Computed values

compound	symmetry	system	theory	remark	result	lab value
Y2Mo3Si4	P21/c	(001) slab, terminated by a half layer of Mo, with Y beneath	r²SCAN	-	displacement of surface molybdenum atoms away from the middle of the slab -0.32 Å	-
Na2Zn(OH)4	P21/c	(001) slab, terminated by H (out of OH), with O, H, Na, O (out of OH) and Zn beneath, from the bulk band edges	HSE	-	CBM depth below vacuum 1.09 eV	-
CsAsSe2	Pbca	tin atom occupying an arsenic lattice site, in the growth regime where the defect forms most readily	r2SCAN+rVV10 with HSE06 band edges	further charges may be stable	formation energy at the VBM for charge state 0 0.89 eV; formation energy at the VBM for charge state -1 1.74 eV	-
Al2Mo3O12	Pbcn	C on O's site, site 8d at 0.02 0.18 0.42	r2SCAN with HSE06 band edges	further charges may be stable	zero-phonon line for electron capture in charge state +2 3.31 eV; reorganization energy for electron capture by the q = +2 defect 0.96 eV; ⟨ħω⟩ (e⁻ capture, initial q = +2) 86 meV; Huang–Rhys factor S (lower bound, electron capture, q = +2) 11.1; classical electron capture barrier for charge state +2 1.45 eV; PL peak position for radiative electron capture by the +2 charge state 2.35 eV	-
Ti0.25Mg0.75B2	P6/mmm	random alloy	r²SCAN	-	E_mix 38.5 meV per atom; regular solution parameter Ω 0.616 eV per shared site; volumetric mass density 3.10 g cm⁻³; departure of the cell volume from Vegard's law (positive if larger) -0.4 %	-
hexagonal Nb5Si3	-	Ga in dilute solid solution	r²SCAN	it replaces Si; with a chemical potential of -1.37 eV for the replaced atom	solution enthalpy referenced to the pure solute element -0.63 eV	-
high-temperature Y(BH4)3	-	boron vacancy, in equilibrium with the host's decomposition products	r2SCAN with HSE06 band edges	-	formation energy at the VBM for charge state +1 -1.92 eV; formation energy at the VBM for charge state 0 2.85 eV; formation energy at the VBM for charge state -1 7.87 eV	-
CaRhF6	R-3	(0001) slab, Ca-terminated, with 3 F beneath and, on the other side, terminated by 3 F, with Rh beneath	r²SCAN	-	mean surface energy γ 0.61 J/m2; average isotropic surface stress (positive = tensile) -1.0 N/m	-
Ca6HfO8	Fm-3m	oxygen vacancy, at (0.22, 0, 0) on a 24e lattice site	r2SCAN with HSE06 band edges	further charges may be stable	zero-phonon line for electron capture in charge state +2 3.10 eV; reorganization energy for electron capture by the q = +2 defect 0.97 eV; ⟨ħω⟩ (e⁻ capture, initial q = +2) 52 meV; Huang–Rhys factor S (lower bound, electron capture, q = +2) 18.7; classical electron capture barrier for charge state +2 1.16 eV; PL peak position for radiative electron capture by the +2 charge state 2.13 eV	-
La2Ag3InGa4	P-4m2	(100) slab, LaAgInGa2-terminated, with LaAg2Ga2 beneath	r²SCAN	-	work function φ 4.05 eV	-
InSiTe	R-3m	hole self-trapping	r2SCAN+rVV10	no self-trapped carrier was found	energy gain of the trapped state over the delocalized state 0.00 eV	-
MgCd2Te3	Cc	cadmium on the tellurium site, site at 0.38 0.42 0.13, multiplicity 4, Wyckoff letter a	r2SCAN+rVV10 with HSE06 band edges	further charges may be stable	E(+2/0) - E_VBM 1.02 eV; E_CBM - E(+2/0) 1.13 eV	-
ZnSe	-	interstitial aluminum diffusion, singly positive	r²SCAN	-	Em (3D) 1.01 eV	-
PbCl2-type CaF2	-	(001) slab, F-terminated, with Ca beneath, from the bulk band edges	HSE	-	IP 9.08 eV	CaF2 (Fm-3m): ionisation energy 11.96 eV (printed as work function, counted from valence band top)
tetragonal Gd2Mo3O12	-	-	r²SCAN	-	average volume per atom 17.4 Å3/atom	Gd2Mo3O12 (C2/c): volume 13.74 Å³/atom (300 K, diffraction)
AgZn2AlS4	I-42m	(101) slab, terminated by a half layer of Ag, with S beneath	r²SCAN	-	specific surface energy 0.57 J/m2	-
La6NiGe2S14	P3	(10-10) slab, S-terminated, with S and La beneath, from the bulk band edges	r²SCAN	-	IP 5.90 eV	-
half-Heusler ScNiSb	F-43m	selenium atom occupying an antimony lattice site, in the growth regime where the defect forms most readily	r2SCAN with HSE06 band edges	-	formation energy at the VBM for charge state +1 1.02 eV; formation energy at the VBM for charge state 0 1.38 eV	-
Cs5BiMo4O16	C2/c	tin atom occupying a bismuth lattice site, in the growth regime where the defect forms most readily	r2SCAN with HSE06 band edges	-	formation energy at the VBM for charge state +1 -2.49 eV; formation energy at the VBM for charge state 0 1.23 eV; formation energy at the VBM for charge state -1 3.72 eV	-
Sr4Ga(CN2)N3	P21/c	(001) slab, terminated by 2 Sr, with N beneath, from the bulk band edges	HSE	-	IP 2.27 eV	-
rutile GeO2	P42/mnm	antimony–vacancy defect pair (Sb_Ge–V_Ge)	r²SCAN	the host may rearrange around Sb_Ge–v_Ge(+1); v_Ge(0) can rearrange into a lower defect; the host may rearrange around v_Ge(0); v_Ge can rearrange into a lower defect	Eb (positive = bound) for (Sb_Ge-V_Ge) (q = +1) formed from Sb_Ge (q = +1) + V_Ge (q = 0) 0.58 eV	-
La2MgRh0.25Ti0.75O6	P21/c	randomly substituted solid solution	r²SCAN	-	avg. NN spacing (Rh–O) 2.00 Å; avg. NN spacing (Ti–O) 1.96 Å	-
Pd2MnSn	Fm-3m	(110) slab, Pd2MnSn-terminated, with Pd2MnSn beneath	r²SCAN	-	specific surface energy 1.11 J/m2	-
NbPt2Se3	P21/m	-	r2SCAN+rVV10	-	D(EF) with spin-orbit interaction 0.40 per eV per atom	-
AuSn	Pnma	Au–Sn antisite pair, charge: 0	r²SCAN	-	defect formation energy E_form of a closely spaced antisite pair 0.79 eV	-
Nb2MoO8	P1	tungsten atom occupying a niobium lattice site, site at 0 0 0, multiplicity 1, Wyckoff letter a	HSE	further charges may be stable	E(+1/0) - E_VBM 2.88 eV; donor ionization energy (+1/0) 0.41 eV	-
GdAlxGa1−xO3 (x = 0.875)	Pnma	randomly substituted solid solution	HSE	-	computed band gap Eg 6.95 eV	-
ordered Mg0.25Zn0.75O	Cm	hydrogen interstitial	r2SCAN with HSE06 band edges	-	E(+1/0) - E_VBM 3.02 eV; donor ionization energy (+1/0) 0.05 eV	-
Sr2BiV3O11	P-1	(100) slab, O-terminated, with O beneath, from the bulk band edges	r²SCAN	-	CBM depth below vacuum 3.82 eV	-
B20 MnGe	-	Sc in dilute solid solution	r²SCAN	it replaces Mn	heat of solution ΔH_sol at the solubility limit 0.94 eV; ΔV on adding the solute 15.0 Å³ per solute atom	-
MoS2	P63/mmc	Ta on Mo's site	r2SCAN+rVV10 with HSE06 band edges	further charges may be stable; The perfect crystal gains by a distortion that a defect or a carrier set off in another calculation, so it is probably unstable at 0 K, and these numbers are for the undistorted form	unpaired-spin count for q = 0 1; unpaired-spin count for q = -1 0.00	-
cubic Sc2O3	-	silicon–hydrogen defect pair (Si_Sc–H_i)	HSE	-	Eb (positive = bound) for Fermi level at the host's own trapped hole's level 0.16 eV; Eb (positive = bound) for Fermi energy at mid-gap 0.16 eV; Eb (positive = bound) for Fermi energy at the conduction band edge -0.44 eV; Eb (positive = bound) for neutral pair from neutral constituents 3.47 eV	-